{"formula": "Ba₃Ti₂SnO₉", "sg": "#123", "case": "(100)-plane biaxial strain: +2.4%", "xc": "SevenNet-l3i5 (machine-learned potential)", "atomic volume [A^3/atom]": 14}
{"formula": "ZnHgSeTe", "sg": "#160", "xc": "GGA-PBEsol", "atomic volume [A^3/atom]": 28}
{"formula": "BiAlO₃", "sg": "#155", "xc": "GGA-PBEsol", "atomic volume [A^3/atom]": 12}
{"formula": "TiNbAl₄", "sg": "#38", "xc": "PET-OMAD-S (machine-learned potential)", "atomic volume [A^3/atom]": 16}
{"formula": "TaAsF", "sg": "#156", "xc": "PBE+D3(BJ)", "atomic volume [A^3/atom]": 16}
{"formula": "Pb₂SnTiO₆", "sg": "#38", "xc": "SevenNet-l3i5 (machine-learned potential)", "atomic volume [A^3/atom]": 14}
{"formula": "Ru", "case": "at p = 2.5 GPa", "xc": "DFT-LDA", "atomic volume [A^3/atom]": 13, "experiment": "Ru (P63/mmc) at ambient pressure: volume 13.57 Å³/atom (diffraction)"}
{"formula": "karrooite (MgTi₂O₅)", "sg": "#63", "case": "(100)-plane biaxial strain: +1%", "xc": "r²SCAN", "atomic volume [A^3/atom]": 12, "experiment": "unstrained MgTi2O5 (Cmcm): volume 11.37 Å³/atom (diffraction)"}
{"formula": "CsBiF₄", "sg": "#166", "xc": "CHGNet 0.3.0 (machine-learned potential)", "atomic volume [A^3/atom]": 20}
{"formula": "AuSbSn₂", "sg": "#164", "xc": "PET-OMat-S (machine-learned potential)", "atomic volume [A^3/atom]": 28}
{"formula": "In₄Te₂SeS", "sg": "#156", "case": "(0001)-plane biaxial strain: -0.75%", "xc": "vdW-DF-C09", "atomic volume [A^3/atom]": 31}
{"formula": "Zn₂GeSiN₄", "sg": "#4", "case": "(100)-plane biaxial strain: +1.5%", "xc": "PET-OMat-S (machine-learned potential)", "atomic volume [A^3/atom]": 11}